Calculated properties

crystal  symmetry  case  theory  remark  result  experimental value
Ti3TaIn2C2  P3m1  -  LDA (VWN)  -  electronic density of states near the Fermi level (within about 0.2 eV) 0.373 states/eV per atom  -
La3FeIn  Pm-3m  -  GGA-PBEsol  -  average volume per atom 28 Å³ per atom  -
ScPtNS  P4/mmm  -  HSE  -  electronic density of states near the Fermi level (within about 0.2 eV) 0.169 states/eV per atom; ⟨v_F⟩ 14.13 10⁵ m/s  -
Hf2Sc4CuAu  Pmmm  +4.5% shear strain between [010] and [001]  PET-OMat-S (machine-learned potential)  -  ΔE vs. the undeformed cell 7.159 meV per atom; shear stress σ_s 2.452 GPa  -
Pb2SiC  R3m  -  r²SCAN  -  electronic density of states near the Fermi level (within about 0.2 eV) 0.282 states/eV per atom  -
Ag4Cd2SnGeS8  Pm  -  r²SCAN  -  shortest bond length from Ag to its first coordination sphere 2.511 Å; distance from Ag to its farthest first-shell neighbor 2.576 Å  -
PbNb2S6  P-31m  -  HSE  -  heat of formation -0.8 eV/atom  -
TiFeGa  I4mm  -  BLYP  -  electronic density of states near the Fermi level (within about 0.2 eV) 0.597 states/eV per atom; ⟨v_F⟩ 2.142 10⁵ m/s; electron spin polarization in an energy window around E_F 5.23 %; largest atomic spin magnetic moment 1.416 μB  -
ordered Mg0.8Zn0.2Te  R-3m  -  vdW-DF  -  heat of formation -0.7 eV/atom  -
TiSnPtSe6  P312  at 4 GPa  B3LYP  -  theoretical min. direct gap 0.768 eV  -
CoGe2  C2/m  -  r²SCAN  -  lattice constant a 8.319 Å; unit-cell parameter b 3.394 Å; lattice parameter c 7.016 Å; calculated density 7.924 g cm⁻³; average nearest-neighbor distance 2.393 Å; lattice angle β of the conventional cell 120.2 degrees  CoGe2 (face-centered orthorhombic): density = 7.5 g/cm³
Ti3RuCoCu  I4/mmm  +0.75% biaxial strain in the (001) plane  PBEsol+DMFT  -  largest lasting magnetic moment of any d shell in the paramagnetic regime 0.532 μB; maximum equal-time d-shell moment 1.636 μB; quasiparticle mass renormalization 1.473  -
ordered GaSe0.625S0.375  P3m1  -  rVV10  -  heat of formation -0.6 eV/atom  -
Sc3Hf2TaPt6  Cmmm  -  HSE  -  average volume per atom 18 Å³ per atom  -
PdF3  R-3c  +2.4% biaxial strain in the (10-10) plane  PET-OMat-S (machine-learned potential)  -  average volume per atom 14 Å³ per atom  unstrained PdF3 (R-3c): volume = 12.78 Å³/atom (diffraction)
Hf2MoSe4Te2  P-6m2  on the lattice of W2MoSe4Te2  rev-vdW-DF2  -  electronic density of states near the Fermi level (within about 0.2 eV) 0.357 states/eV per atom  -
Ag4CuAl3  P2/m  -  EAM (force field)  without LO-TO splitting  maximum zone-center phonon frequency (no LO-TO splitting) 281 cm^-1  -
CO2  P21/c  -  r²SCAN  -  theoretical bandgap 7.1 eV  -
CdO  Fm-3m  +2.25% uniaxial strain along [001], other dimensions held  PET-OMAD-S (machine-learned potential)  without LO-TO splitting  maximum zone-center phonon frequency (no LO-TO splitting) 263 cm^-1  unstrained CdO (rocksalt, Fm-3m): highest zone-centre phonon = 262 cm⁻¹ (infrared measurements)
Pb6Si3C  R3m  -  PET-MAD-S 1.6 (machine-learned potential)  without LO-TO splitting  maximum zone-center phonon frequency (no LO-TO splitting) 451 cm^-1  -
Al2PN  Amm2  -  HSE06+BSE  -  median ħω of optical transitions 4.758 eV  -
Ga2In2P3As  Cmm2  P1 order  GGA-PBEsol  -  relative energy E_rel (reference: Cmm2 ordering) -0.003 meV per atom  -
Y8C2BiPb3  Amm2  -0.8% biaxial strain in the (001) plane  PET-MAD-S 1.6 (machine-learned potential)  -  average volume per atom 26 Å³ per atom  -
Au7Pb  Fm-3m  -  r²SCAN  -  elastic modulus C11 136.3 GPa; elastic modulus C12 118.8 GPa  -